Calculated properties

## Ti2WC2N (P63/mmc)
r2SCAN results
shear modulus: 198 GPa
Young's modulus: 491 GPa

## orthorhombic Ag2CdGeSe4
r2SCAN+rVV10 results
shear modulus: 13 GPa
Young's modulus: 35 GPa

## Ge2HoLiTe4 (No. 55)
r2SCAN+rVV10 results
shear modulus: 23 GPa
Young's modulus: 55 GPa

## La2SrTe4 (No. 122)
r2SCAN+rVV10 results
shear modulus: 27 GPa
Young's modulus: 69 GPa

## O40Sn4Ti15W (No. 2)
r2SCAN results
shear modulus: 101 GPa
Young's modulus: 260 GPa

## CuO6RuTi (No. 33)
r2SCAN results
shear modulus: 93 GPa
Young's modulus: 240 GPa

## Y4Si9 (P-6)
r2SCAN+rVV10 results
shear modulus: 56 GPa
Young's modulus: 139 GPa

## SrTiO3 (R-3)
r2SCAN+U+rVV10 results
shear modulus: 56 GPa
Young's modulus: 147 GPa
measured: SrTiO3 (Pm-3m): shear modulus = 116.8 GPa, Young's modulus = 285 GPa

## lithium tellurate (Li2TeO4) (No. 15)
r2SCAN+rVV10 results
shear modulus: 47 GPa
Young's modulus: 117 GPa

## Al2CoHfRu2 (No. 164)
r2SCAN results
shear modulus: 100 GPa
Young's modulus: 257 GPa

## lithium azide (LiN3) (No. 12)
r2SCAN results
shear modulus: 17 GPa
Young's modulus: 44 GPa

## HgF2·H2O (P21/c)
r2SCAN+rVV10 results
shear modulus: 13 GPa
Young's modulus: 35 GPa

## ordered Hf2.5Zr0.5N2 (No. 47)
r2SCAN results
shear modulus: 120 GPa
Young's modulus: 302 GPa

## F8Mo2Sn (No. 2)
r2SCAN results
shear modulus: 13 GPa
Young's modulus: 30 GPa

## CrB-type strontium monogermanide (No. 63)
r2SCAN results
shear modulus: 31 GPa
Young's modulus: 74 GPa

## lead(II) oxide (PbO) (No. 39)
r2SCAN+rVV10 results
shear modulus: 15 GPa
Young's modulus: 39 GPa

## Bi2Sb3Te5 (No. 6)
r2SCAN+U+rVV10 results
shear modulus: 14 GPa
Young's modulus: 36 GPa

## NiPt3Zn4 (No. 139)
r2SCAN results
shear modulus: 70 GPa
Young's modulus: 188 GPa

## Ga11ZrO18 (Cm)
r2SCAN results
shear modulus: 64 GPa
Young's modulus: 171 GPa

## Ir2Mo (No. 63)
r2SCAN results
shear modulus: 201 GPa
Young's modulus: 506 GPa

## N14Th13 (No. 166)
r2SCAN results
shear modulus: 79 GPa
Young's modulus: 205 GPa

## ScInTe3 (Pnma)
r2SCAN results
shear modulus: 12 GPa
Young's modulus: 30 GPa

## CoGaLa (No. 129)
r2SCAN results
shear modulus: 28 GPa
Young's modulus: 72 GPa

## Zr15WN16 (P-3m1)
r2SCAN results
shear modulus: 164 GPa
Young's modulus: 407 GPa

## Be8O33Se8 (No. 1)
r2SCAN results
shear modulus: 28 GPa
Young's modulus: 66 GPa

## Fe3Zn (Fm-3m)
r2SCAN results
shear modulus: 52 GPa
Young's modulus: 142 GPa

## AgAl13Na2Te20 (No. 1)
r2SCAN results
shear modulus: 15 GPa
Young's modulus: 36 GPa

## NaTaO2 (P63/mmc)
r2SCAN results
shear modulus: 119 GPa
Young's modulus: 291 GPa

## antimony telluride (Sb2Te3) (No. 14)
r2SCAN+rVV10 results
shear modulus: 13 GPa
Young's modulus: 32 GPa
measured: Sb2Te3 (R-3m): shear modulus = 18 GPa (polycrystal, 300 K, resonant ultrasound), Young's modulus = 45 GPa (polycrystal, 300 K, resonant ultrasound)

## Heusler AlCu2Hf (No. 225)
r2SCAN results
shear modulus: 59 GPa
Young's modulus: 157 GPa

## MgCo2O4 (P4122)
r2SCAN+U results
shear modulus: 78 GPa
Young's modulus: 207 GPa

## CO2 (R-3m)
r2SCAN+rVV10 results
shear modulus: 6 GPa
Young's modulus: 16 GPa
measured: CO2 (solid, Pa-3): Young's modulus = 13.12 GPa (80 K)